## SiB3 [Imma], interstitial Al
the study of a defect (r²SCAN, against HSE06's band edges) results
ΔH$_{f}$ of the defect at E$_{F}$ = E$_{VBM}$ + E$_{g}$/2 in its most favorable growth limit: 2.09 eV
interstitial E$_{f}$ at E$_{F}$ = E$_{g}$/2 (elemental chemical potential): 2.01 eV

## GaZn$_{2}$Nb(112) [P4/mmm]
r²SCAN+rVV10 results
γ$_{surf}$: 2.10 J m-2

## MAX-phase InZr$_{2}$N, element: N
r²SCAN, initial state alone results
mean initial-state E$_{B}$(N 1s): 397.57 eV
site-to-site spread (max − min) of N 1s binding energies in the initial-state approximation: 0.00 eV

## ZnBa$_{2}$O$_{3}$ [C2/c]
DFT (PBEsol) results
volume per atom: 17.0 Å3/atom
observed: volume = 17.36 Å³/atom (diffraction)

## Fe2Co3Ge [P-3m1]
DFT (r2SCAN) results
volume per atom: 11.6 Å3/atom

## Ge$_{3}$Te$_{4}$ [P2$_{1}$2$_{1}$2$_{1}$]
r²SCAN+rVV10 results
bulk modulus K: 30 GPa

## GaCdAgTe$_{3}$(310) [C222$_{1}$]
the study of adsorption in HSE06+D4 (starting from r²SCAN+rVV10's structures) results
O adsorption energy (HSE06+D4): 1.58 eV
S adsorption energy (HSE06+D4): 0.38 eV
E$_{ads}$(O) − E$_{ads}$(S) (HSE06+D4): 1.20 eV

## Cs3Sb2Cl9 [Pnma]
r²SCAN+rVV10 results
donor level depth E$_{C}$ − E$_{D}$ (hydrogenic model): 101.88 meV
effective Bohr radius of a hydrogenic donor: 6.6 Å
static permittivity ε$_{s}$ in the screened Coulomb potential of a point charge: 12.1

## In$_{2}$CuPSe$_{2}$ [Cc]
hybrid DFT (HSE06) results
calculated energy gap: 0.79 eV

## Cu15Al4Sn [P4/m]
DFT (r2SCAN) results
average vacancy-set energy: 0.66 eV

## La$_{2}$CaTe$_{4}$(111) [P2/m]
r²SCAN+rVV10 results
valence band maximum below the vacuum level: 5.11 eV

## RuAs [Pnma]
DFT (r2SCAN) results
volumetric mass density: 9.60 g/cc
decomposition energy (negative if stable): 32 meV per atom
cohesive energy per atom: 4.89 eV per atom
density of states at the Fermi level: 0.17 per eV per atom